With r2SCAN, we obtain for CuZnAl4Sb5 (I-4) a magnetization M of 0.00 μ_B/atom.

With r2SCAN, we obtain for EuBeP (P-6m2) a magnetization M of 2.53 μ_B/atom.

With r2SCAN, we obtain for Ca₆MgTl₂ (Immm) an enthalpy of formation of -0.27 eV per atom.

Calculations on CoSiO3 (P21) with r2SCAN+U yield an enthalpy of formation of -2.37 eV per atom.

Calculations on CaB₂O₄ (C2/c) with r2SCAN+rVV10 yield a volume per atom of 10.8 Å³ per atom. Experimentally, CaB2O4 (Pccn) has a volume of 10.35 Å³/atom (diffraction).

With PBE, we obtain for BeSiP2 (I-42d) a magnetization M of 0.00 μ_B/atom.

With r2SCAN, we obtain for LiLaSi₂S₆ (C2) an enthalpy of formation of -1.26 eV per atom.

With r2SCAN, we obtain for SrRu₃Ga₂ (P6/mmm) a volume per atom of 17.8 Å³ per atom.

With r2SCAN, we obtain for La₂Cu₂Al (P4/mbm) a magnetization M of 0.00 μ_B/atom.

With r2SCAN+U, we obtain for KNiO₂ (I-42d) a volume per atom of 14.8 Å³ per atom.

Calculations on K₂PtSe₂ (Immm) with PBE yield a volume per atom of 28.1 Å³ per atom.

Calculations on Cs₂BaCaSb₂ (Pccm) with r2SCAN+rVV10 yield a volume per atom of 47.0 Å³ per atom.

With r2SCAN, we obtain for Ca₃HgN (Cmcm) a magnetization M of 0.04 μ_B/atom.

Calculations on Ba₂LaRuO₆ (R-3) with HSE06 yield a calculated band gap of 2.41 eV.

With r2SCAN, we obtain for LiBO₂ (P2₁2₁2₁) a magnetization M of 0.00 μ_B/atom.

Calculations on LuSi (Pnma) with r2SCAN yield a shear modulus of 77 GPa and an elastic modulus of 185 GPa.

With r2SCAN+rVV10, we obtain for PbReO4Cl (P63/m) a volume per atom of 18.2 Å³ per atom. In experiments on PbReO4Cl (Pmn21), the volume is 17.10 Å³/atom (173 K, diffraction).

With r2SCAN+rVV10, we obtain for Cs₂CdSnTe₄ (I-42m) a volume per atom of 38.8 Å³ per atom.

With r2SCAN, we obtain for KAgF₂ (R-3m) a magnetization M of 0.00 μ_B/atom.

With r2SCAN+rVV10, we obtain for Co₄Te₃Se (Pmm2) an enthalpy of formation of -0.09 eV per atom.

With r2SCAN, we obtain for LuCo₂Si₂ (I4/mmm) an enthalpy of formation of -0.75 eV per atom.

With r2SCAN+rVV10, we obtain for Cs₂ThO₃ (C2/m) a calculated density of 6.72 g/cm³, an E_compound − E_competing phases of 23 meV per atom and a crystal binding energy relative to isolated atoms of 5.46 eV per atom. As measured, Cs2ThO3 (cubic) has a density of 6.349 g/cm³ (theoretical (X-ray) density).

Calculations on KLiWO₄ (P6₃) with r2SCAN+rVV10 yield an enthalpy of formation of -2.39 eV per atom.

Calculations on double perovskite Ba₂FeMoO₆ with r2SCAN yield a magnetization M of 0.40 μ_B/atom. Measurements on it find a saturation moment per atom of 0.3 μB (double perovskite, polycrystal, high-field value, low temperature, SQUID magnetometry).